formula, symmetry, system, method, result, measured
Nb3W5, #229, "neutral carbon in an interstitial position (C(i)), periodic cell with 32 atoms", DFT-HSE06, density of states within about 0.4 eV of the Fermi level 0.385 states/eV per atom, -
CdZnSe2, #5, -, HISS, theoretical widest gap near the Fermi level 2.228 eV; theoretical gap between filled and empty levels 2.228 eV, "CdZnSe2 (alloy, F-43m): band gap = 2.1 eV (experimental value quoted from Adachi's 2009 compilation)"